Computed values

formula; space group; case; functional; remark; result; lab value
KBe₂BO₃F₂; R32, #155; external pressure of 15 GPa; GW (G₀W₀@PBE); -; calculated minimum direct band gap 11.84 eV; KBe2BO3F2 (R32) at ambient pressure: optical gap 8.45 eV (UV absorption edge)
Zn₃S₂Te; I4̄m2, #119; -1.5% equibiaxial strain in (001); PBE; without LO-TO splitting; highest optical phonon frequency at Γ 298 1/cm; -
Al4TeSeS2; P3m1; -; PET-OMAD-S+D3(BJ) (machine-learned potential); -; volume per atom 23 Å³/atom; -
HfZrTiN3; P3m1; +1.5% biaxial strain in the (0001) plane; PBE; -; "near-Fermi-level density of states (DOS, window half-width ≈ 0.2 eV) 0.367 states/eV per atom; total energy per atom referenced to zero strain 6.736 meV/atom; ⟨σ∥⟩ (tension positive) 6.468 GPa"; -
AuFeOTe; Cmme; -2.25% biaxial strain in the (001) plane, other dimensions held; PBE; -; net magnetic moment μ 0.0 μ_B/atom; -
B2 SmCd; -; -; r2SCAN; -; volume per atom 29 Å³/atom; volume 26.81 Å³/atom (diffraction)
rock-salt silicon carbide; -; -; PET-MAD-S 1.6 (machine-learned potential); -; volume per atom 8 Å³/atom; SiC (R3m): volume 10.33 Å³/atom (diffraction)
K₂AuMnF₆; Fm3̄m, #225; -; PBEsol; -; E_f -2.1 eV/atom; -
RuPtO4; Cmmm; +1.5% uniaxial strain along [010]; PBEsol; -; "maximum distance from Pt to its first-shell neighbors 2.009 angstrom; mean lateral strain ε_lat -0.288 %"; -
SnWO₅; Pmn2₁, #31; -3.6% [001] uniaxial strain, lateral dimensions fixed; PBE; -; mh* (harmonic average over directions) 3.058 mₑ; -
Fe₃Co₂Ni; P4/mmm, #123; under uniaxial strain of +1% in the [001] direction; LDA; -; mean lateral strain ε_lat -0.464 %; -
SrFe₂TiO₆; R32, #155; -; PBEsol; -; net magnetic moment μ 0.6 μ_B/atom; -
Cd2OSe; R-3m; -; PBEsol; -; volume per atom 17 Å³/atom; -
InAl₅P₆; Cm, #8; under uniaxial strain of -3% in the [010] direction; PBE; doubtful; electron band mass 0.35 mₑ; -
Hg4Se3S; P-43m; on the lattice of Cd4Se3S; PET-OMat-S (machine-learned potential); without LO-TO splitting; highest optical phonon frequency at Γ 226 1/cm; -
Al₃PAsSb; P3m1, #156; -; PET-OMat-S (machine-learned potential); -; c44 31.60 GPa; -
Sn₆SSe₅; P2/m, #10; -; SevenNet-l3i5 (machine-learned potential); -; softest optical mode frequency at q = 0 (negative if unstable) -57.76 1/cm; -
Ca₂TiZrO₆; P4/mmm, #123; -; r2SCAN; doubtful; mh* (harmonic average over directions) 1.318 mₑ; -
NaLaSn₂O₆; Pmm2, #25; -; LDA; doubtful; mh* (harmonic average over directions) 2.198 mₑ; -
CuAlO₂ (copper aluminum oxide); P3m1, #156; -; PBEsol; -; E_f -1.6 eV/atom; -
LiAgF₂; C2/m, #12; -; SevenNet-0 (machine-learned potential); -; energy per atom referenced to the Cm structure -36.70 meV/atom; -
Zn5SeTe4; Imm2; +2.25% biaxial strain in the (001) plane; PET-OMat-S+D3(BJ) (machine-learned potential); -; "total energy per atom referenced to zero strain 4.765 meV/atom; ⟨σ∥⟩ (tension positive) 1.258 GPa"; -
Ni3Pd; Pmm2; -; EAM (force field); -; "Hill shear modulus 53.69 GPa; polycrystalline Young's modulus (Hill) 143.2 GPa; ν (Hill average) 0.334; polycrystalline P-wave velocity 4.720 km s⁻¹; polycrystalline shear wave velocity 2.357 km s⁻¹; Debye temperature from elastic constants 342.6 K"; -
Ni₂ZnGe; Fm3̄m, #225; external pressure of 3 GPa; PBEsol; -; volume per atom 12 Å³/atom; -